DFT results

| crystal | space group | system | method | result | expt. |
|---|---|---|---|---|---|
| H2NiO2 | P-3m1 | - | vdW-DF-C09 | elastic constant C44 51.83 GPa; largest spin moment on one atom 1.581 μB; Poisson's ratio (Hill average) 0.260 | ordered moment 2 μB (beta, brucite type, powder, for Ni, neutron diffraction) |
| RuNiAl2 | P4/mmm | - | MACE-MPA-0 (machine-learned potential) | elastic constant C44 100.7 GPa | - |
| CuPt-ordered Ga$_{2}$PAs | R3m | on the lattice of Al2PAs | PET-MAD-S 1.6 (machine-learned potential) | elastic constant C44 38.90 GPa; Poisson's ratio (Hill average) 0.229; longitudinal speed of sound in a polycrystal 5.176 km/s; transverse speed of sound in a polycrystal 3.068 km/s; elastic Debye temperature 362.8 K | - |
| YScN$_{2}$ | P4/mmm | - | PET-OMat-S (machine-learned potential) | elastic constant C44 135.5 GPa | - |